Simulation summary

scheelite-type LuVO4 (space group I41/a), +0.5% biaxial strain in the (110) plane
functional: r2SCAN meta-GGA
theoretical Eg^dir: 2.919 eV
experiment: unstrained LuVO4 (I41/amd): band gap = 3.79 eV (normal-incidence reflectance maximum)

orthorhombic Na2TiSe3 (space group Imm2)
functional: HSE06 hybrid DFT
theoretical Eg^dir: 2.735 eV

orthorhombic Ga2BN2P (space group Imm2)
functional: MVS
theoretical Eg^dir: 1.918 eV

tetragonal BeGaAlTe4 (space group I-4), +0.8% biaxial strain parallel to (001)
functional: GW (G₀W₀@PBEsol)
theoretical Eg^dir: 2.438 eV

tetragonal AgInGa4S4Se4 (space group P-42m)
functional: SCAN0
theoretical Eg^dir: 2.500 eV

orthorhombic AlBN2 (space group Pmn2_1), P = 4 GPa
functional: DD-RSH-CAM
theoretical Eg^dir: 6.892 eV

MgRuSi2O6 (space group C2/m)
functional: MVS
theoretical Eg^dir: 2.003 eV

BeZnTe2 (space group R3m), +1.5% biaxial strain in the (0001) plane
functional: TASK
theoretical Eg^dir: 3.161 eV

SbScSe2Te (space group Cm)
functional: HSE06+D3(BJ)
theoretical Eg^dir: 1.137 eV
reciprocal of the direction-averaged inverse hole effective mass: 0.289 m0

trigonal ordered K0.5Li0.5BeBi (space group P-3m1)
functional: MN12-SX
theoretical Eg^dir: 0.920 eV

Si2SnGe (space group Cc), +2% uniaxial strain along [001]
functional: HSE06 hybrid DFT
theoretical Eg^dir: 1.084 eV
energy difference ΔE with respect to the unstrained lattice: 3.873 meV atom⁻¹
uniaxial stress σ (positive in tension): 2.591 GPa

MgZn2O3 (space group I4/mmm), +0.8% biaxial strain in the (001) plane
functional: DFT-LDA
theoretical Eg^dir: 2.649 eV
experiment: MgZn2O3 (alloy, P63mc): band gap = 3.99 eV (film, optical transmission)

PtS (space group P42/mmc), -2.4% biaxial strain in the (110) plane, other dimensions held
functional: DFT-LDA
theoretical Eg^dir: 0.668 eV
experiment: unstrained PtS (P42/mmc): optical gap = 0.8 eV (298 K)

rhombohedral Pb3PtS7Te (space group R3m)
functional: GW (G₀W₀@r2SCAN)
theoretical Eg^dir: 1.219 eV

monoclinic Ba5MgS6 (space group C2/m)
functional: M06
theoretical Eg^dir: 3.976 eV

cubic ordered Mg0.75Cd0.25Te (space group P-43m), P = 1 GPa
functional: M11
theoretical Eg^dir: 7.089 eV
experiment: Mg0.75Cd0.25Te (alloy, F-43m): band gap = 2.8 eV (film)